DFT results

Q: What does DFT-r2SCAN give for GaPH2Br2 (Imm2, no. 44)?
A: The calculated density is 3.17 g/cm^3, the energy above the lowest-energy combination of other phases is -34 meV per atom and the crystal binding energy relative to isolated atoms is 2.81 eV per atom.

Task: estimate the r²SCAN+rVV10, averaged at 300 K result for α-Hg2MoO4 (C2/c).
Answer: average effective mass of holes 0.66 m0

Task: estimate the DFT-PBE result for MgAg2Na2Te3 (P6_3mc, no. 186).
Answer: atomic volume 28 A^3/atom

Task: estimate the rev-vdW-DF2 result for Sr2BiAlO6 (R-3).
Answer: net magnetic moment μ 0.0 μ_B/atom

Task: estimate the HSE06+D3 result for ZrHfS6 (Pm, no. 6).
Answer: formation energy from the elements -1.4 eV per atom

Task: estimate the DFT-r2SCAN result for ZrCuCsSe3 (Cmcm, no. 63).
Answer: high-frequency dielectric constant 8.49

Q: What does r²SCAN+rVV10 give for BiPbBaSb (Pmmm, no. 47)?
A: The atomic volume is 32 A^3/atom.

Q: What does DFT-r2SCAN give for kesterite Cu2ZnGeS4 (I-4)?
A: The calculated density is 4.41 g/cm^3, the energy above the lowest-energy combination of other phases is -6 meV per atom and the crystal binding energy relative to isolated atoms is 3.69 eV per atom.
In experiments on Cu2ZnGeS4 (orthorhombic wurtz-stannite, Pmn21), the density is 4.37 g/cm³ (observed).

Task: estimate the HSE06+D3 result for TaSe2Br2 (C2/m).
Answer: theoretical Eg 1.2 eV

Task: estimate the r²SCAN+rVV10 result for AgSrI (P-3m1, no. 164).
Answer: formation energy from the elements -1.0 eV per atom

Task: estimate the r²SCAN+rVV10 result for δ-niobium dihydride.
Answer: atomic volume 8 A^3/atom
In experiments on it, the volume is 7.92 Å³/atom (diffraction).

Q: What does r²SCAN+rVV10 give for CuCsSe (Cmcm, no. 63)?
A: The calculated density is 4.30 g/cm^3, the energy above the lowest-energy combination of other phases is -18 meV per atom and the crystal binding energy relative to isolated atoms is 3.37 eV per atom.

Task: estimate the DFT-HSE06 result for PbRa2F6 (Imm2, no. 44).
Answer: net magnetic moment μ 0.0 μ_B/atom

Task: estimate the a learned potential, on a structure that the potential relaxed and DFT didn't result for Hf5O7F6 (P2/m, no. 10).
Answer: MLIP-relaxed volume (no DFT relaxation) 13.54 A^3/atom, E_f (MLIP energy and geometry, not DFT-relaxed) -3.907 eV per atom and MLIP energy above competing phases (MLIP-relaxed structure, no DFT relaxation) 59 meV per atom

Q: What does r²SCAN+rVV10 give for Sn4Se3Cl2 (P-3m1, no. 164)?
A: The calculated density is 5.20 g/cm^3, the energy above the lowest-energy combination of other phases is 75 meV per atom and the crystal binding energy relative to isolated atoms is 3.38 eV per atom.

Q: What does DFT-HSE06 give for Be4Na7KI16 (P-1, no. 2)?
A: The theoretical Eg is 5.0 eV.

Task: estimate the DFT-r2SCAN result for RaPaO2N (P4/mbm).
Answer: atomic volume 18 A^3/atom

Q: What does DFT-r2SCAN give for Ti4AlN5 (I4/mmm, no. 139)?
A: The net magnetic moment μ is 0.0 μ_B/atom.

Q: What does r²SCAN+rVV10 give for Cs2TeS2 (Cmc2_1, no. 36)?
A: The calculated density is 4.27 g/cm^3, the energy above the lowest-energy combination of other phases is -38 meV per atom and the crystal binding energy relative to isolated atoms is 3.09 eV per atom.

Task: estimate the DFT-r2SCAN result for YTe (yttrium monotelluride) (P6_3/mmc, no. 194).
Answer: integrated solar absorptance A_sol of an optically flat surface 46 % and T_vis (daylight, 200 nm thick film) 0.0 %

Task: estimate the DFT-r2SCAN result for CdHfC3N6 (P-6c2, no. 188).
Answer: theoretical Eg 2.6 eV

Task: estimate the r²SCAN+rVV10 result for Tl3SeI (I4mm, no. 107).
Answer: net magnetic moment μ 0.0 μ_B/atom

Q: What does DFT-r2SCAN give for Tl3VO4 (thallium(I) orthovanadate) (Imm2, no. 44)?
A: The atomic volume is 20 A^3/atom.

Q: What does DFT-r2SCAN give for SnAgCs2Cl5 (Ima2, no. 46)?
A: The net magnetic moment μ is 0.0 μ_B/atom.